DFT results

Cd₃ZnSe₂Te₂ [P3m1]; PET-OMat-S (machine-learned potential); C44: 14.23 GPa; Poisson's ratio from the Hill-averaged bulk and shear moduli: 0.326; longitudinal wave velocity of the polycrystalline aggregate: 3.382 km s⁻¹; vt (polycrystal): 1.718 km s⁻¹; Debye temperature from elastic wave velocities: 181.7 K
niobium disulfide [R3̄m], at 0.5 GPa; rVV10; lowest optical-branch frequency at the BZ center (negative for an imaginary mode): 204.1 cm⁻¹
CaMgZn [I4mm]; PET-OMat-S (machine-learned potential); B0: 31 GPa
AgCuBi [C2/m]; AM05; near-Fermi-level density of states (DOS, window half-width ≈ 0.2 eV): 0.371 states/eV per atom
YScInN3 [I4mm], +1.6% biaxial strain in the (001) plane; r2SCAN meta-GGA; strain-induced change in total energy: 5.981 meV atom⁻¹; mean in-plane normal stress in the tension-positive convention: 4.681 GPa
ZnHgSn₂O₆ [R3]; r2SCAN meta-GGA; ρ: 8.280 g/cc; mean nearest-neighbour distance: 2.062 Å; length of lattice vector a: 5.429 Å; unit-cell parameter c: 14.13 Å; mean Sn-site bond distance (CN = 6): 2.075 Å
L12 Pd3Au [Pm-3m]; HSE06 hybrid DFT; near-Fermi-level density of states (DOS, window half-width ≈ 0.2 eV): 0.816 states/eV per atom
W3Mo2Ru [P4/mmm]; optB88-vdW; near-Fermi-level density of states (DOS, window half-width ≈ 0.2 eV): 0.961 states/eV per atom
Sc₂ZrS₄ [Cmmm]; rVV10; near-Fermi-level density of states (DOS, window half-width ≈ 0.2 eV): 0.491 states/eV per atom
ZnTaVO₆ [P1], +3% biaxial strain in the (001) plane; AM05; calculated smallest direct gap: 2.512 eV
CsAu₂F₃ [Immm]; DFT (PBEsol); V/N: 20.3 Å³ per atom
Ta₅V [P4/mmm], +3% uniaxial strain along [110], other dimensions held; PET-OMat-S (machine-learned potential); strain-induced change in total energy: 10.65 meV atom⁻¹; σ_uniaxial (tensile > 0): 6.394 GPa
strontium titanate [R3̄], -1.5% biaxial strain in the (10-10) plane; HSE06 hybrid DFT; calculated band gap Eg: 5.35 eV [lab value: SrTiO3 (perovskite): band gap = 3.2 eV (n-type anode, band-gap light photon energy)]
Pb₄SnSTe₄ [R3̄m]; HSE06 hybrid DFT; V/N: 32.3 Å³ per atom
Au₂HgSnTeSe₃ [Cm]; r2SCAN meta-GGA; near-Fermi-level density of states (DOS, window half-width ≈ 0.2 eV): 0.064 states/eV per atom
cubic CsO₄Cl; HSE06 hybrid DFT; V/N: 21.3 Å³ per atom [lab value: volume = 21.01 Å³/atom (diffraction)]
TiIrAuCu [Pmmm]; DFT (PBEsol); B0: 217 GPa
Cu₂GaGe₃ [P4̄m2]; MACE-MPA-0 (machine-learned potential) (remark: without LO-TO splitting); highest-frequency Γ mode without LO–TO splitting: 159 cm⁻¹
ordered Mo₀.₇₅W₀.₂₅O₃ [P1]; DFT (PBEsol); V/N: 13.5 Å³ per atom
Al₃BP₃As [Pmm2], -0.5% biaxial strain in the (001) plane; r2SCAN meta-GGA; strain-induced change in total energy: 0.491 meV atom⁻¹; mean in-plane normal stress in the tension-positive convention: -0.832 GPa
Cu₂HgCl₂Br₂ [C2]; GFN1-xTB (tight binding); electron effective mass m*: 0.37 m_e
MnFe2Si [Fm-3m], +1.6% biaxial strain in the (110) plane; DFT (PBEsol); magnetic moment per atom: 0.75 μB/atom [lab value: unstrained MnFe2Si (L2_1, Fm-3m): saturation moment per atom = 0.583 μB]
LaInAlGe₂ [P3m1]; PET-OMAD-S (machine-learned potential) (remark: without LO-TO splitting); highest-frequency Γ mode without LO–TO splitting: 230 cm⁻¹
Sc₂InC [R3̄m]; HSE06 hybrid DFT; V/N: 18.5 Å³ per atom